{"compound": "vanadium(V) oxide (V₂O₅)", "space_group": "I4/mmm", "system": "at 4 GPa", "experimental value": "V2O5 (Pmmn) at ambient pressure: volume 12.80 Å³/atom (292 K, diffraction)", "method": "PBEsol", "volume [Å^3/atom]": 14.8}
{"compound": "TaNb₃C₄", "space_group": "Pmm2", "system": "+3.6% biaxial strain parallel to (100)", "method": "PBEsol", "volume [Å^3/atom]": 11.8}